Calculated properties

Crystal  Symmetry  Theory  Result  experimental value
tetragonal CuCr₂O₄  I4₁/amd, No. 141  DFT-HSE06  energy of formation -1.89 eV/atom  formation enthalpy = -1293 kJ/mol (298 K)
NiPSe3  C2/m  r2SCAN+rVV10  largest atomic moment 1.32 μB; magnetisation 0.00 T; lead of parallel spins over the best other order -63 meV per magnetic atom  -
Ca3AsN  Pnma  DFT-HSE06  theoretical band gap 1.70 eV  -
Au₂ZnGa₂  P3̄m1, No. 164  DFT-r2SCAN  net moment 0.00 μB/atom  -
Sc₃AlO₆  R3̄, No. 148  DFT-r2SCAN  bulk modulus 194 GPa  -
Hf₃Nb₂Ga₃(101̄0) surface  P6₃/mcm, No. 193  DFT-r2SCAN  work function 4.80 eV  -
Li₂GeO₃  Cmc2₁, No. 36  DFT-HSE06  theoretical least direct gap 5.72 eV  optical gap = 6.0 eV
K₂ZrO₃  Pnma, No. 62  DFT-r2SCAN  energy of formation -2.70 eV/atom  -